Within r²SCAN+D3, europium oxysulfate (C2/c) is found to have a longitudinal acoustic velocity (vL) of 5.40 km s⁻¹, a transverse speed of sound of 2.77 km s⁻¹ and a TD of 398 K. As measured, it has a Debye temperature of 360 K (powder, calorimetric, common value for Y, La and Eu compounds, +/-50 K, heat-pulse calorimetry).
Within r²SCAN+D4, cubic nickel diselenide is found to have a longitudinal acoustic velocity (vL) of 4.85 km s⁻¹, a transverse speed of sound of 2.94 km s⁻¹ and a TD of 369 K. In experiments on it, the Debye temperature is 297 K (calorimetric, near 0 K, from T^3 law).
Within DFT-r2SCAN, LuCo3B2 (P6/mmm) is found to have a longitudinal acoustic velocity (vL) of 6.47 km s⁻¹, a transverse speed of sound of 3.82 km s⁻¹ and a TD of 576 K. In experiments on it, the Debye temperature is 476 K (calorimetric, specific heat).
tetraboron carbide (Cm) was studied in RPBE, where its longitudinal acoustic velocity (vL) equals 14.1 km s⁻¹, its transverse speed of sound equals 8.88 km s⁻¹ and its TD equals 1487 K. In the lab, B4C (R-3m) shows a longitudinal speed of sound of 14.14 km/s (ceramic, ultrasonic) and a transverse speed of sound of 8.9 km/s (polycrystal, ultrasonic). In the lab, B4C (rhombohedral, R-3m) shows a Debye temperature of 1300 K.